{"compound": "hexagonal ZnTe", "space_group": "P6422", "method": "optB88-vdW", "bulk modulus [GPa]": 47, "experiment": "ZnTe (F-43m): bulk modulus 51 GPa"}